{"compound": "Mg2AgInSe4", "space_group": "I-42m", "system": "-1.5% biaxial strain in the (100) plane", "method": "PBEsol", "remark": "without LO-TO splitting", "maximum zone-center phonon frequency (no LO-TO splitting) [cm⁻¹]": 284}
{"compound": "CuAu-ordered CuInS2", "space_group": "P-4m2", "system": "+3% biaxial strain in the (110) plane", "method": "revTPSS", "volume [Å³/atom]": 21.7, "observed": "unstrained CuInS2 (I-42d): volume 21.04 Å³/atom (diffraction)"}
{"compound": "Mg3Hf4Zr2", "space_group": "P-1", "system": "at 1 GPa", "method": "PBEsol", "theoretical band gap E_g [eV]": 0.00}
{"compound": "La2AuCuGe2", "space_group": "P-6m2", "method": "HISS+SOC", "theoretical band gap E_g [eV]": 0.00}
{"compound": "Ba6NaCd2In3", "space_group": "Immm", "method": "r2SCAN", "lattice constant a [Å]": 6.042, "cell length b [Å]": 8.609, "c lattice constant [Å]": 18.16, "calculated density [g/cm^3]": 4.979, "average nearest-neighbour interatomic distance [Å]": 3.667, "minimum distance from Na to its nearest neighbors [Å]": 3.789}
{"compound": "Cu6GaGe", "space_group": "P-6m2", "method": "HSE06", "D(E) averaged from about 0.2 eV below to about 0.2 eV above E_F [states/eV per atom]": 0.250}
{"compound": "HfTa2Nb2", "space_group": "P-1", "method": "LDA", "D(E) averaged from about 0.4 eV below to about 0.4 eV above E_F [states/eV per atom]": 1.362}
{"compound": "InLuZn", "space_group": "P-62m", "system": "on the lattice of MgLuZn", "method": "PBEsol", "minimum optical phonon frequency ω_min at the Γ point (imaginary modes negative) [cm⁻¹]": 71.93}
{"compound": "Pd4Ge", "space_group": "Cmmm", "method": "r²SCAN+rVV10", "formation energy per atom [eV atom⁻¹]": -0.34}
{"compound": "TaIr2In", "space_group": "I4/mmm", "method": "LDA", "formation energy per atom [eV atom⁻¹]": -0.39}
{"compound": "V2WMoSi4", "space_group": "Pmm2", "method": "PBEsol", "minimum optical phonon frequency ω_min at the Γ point (imaginary modes negative) [cm⁻¹]": 68.06, "electron-phonon coupling strength λ": 0.488, "electronic mean free path ℓ at 300 K [nm]": 4.720}
{"compound": "LaYAgMg", "space_group": "P4mm", "method": "LDA", "remark": "doubtful: it includes the strain energy of another functional's geometry", "formation energy per atom [eV atom⁻¹]": -0.16}